C10H2Cl4F3NO2 (P-1): theory against experiment

### Volume
| source | value | notes |
|---|---|---|
| r2SCAN+rVV10 | 13.53 Å³/atom | calculated |
| measured | 14.04 Å³/atom | 113 K, diffraction |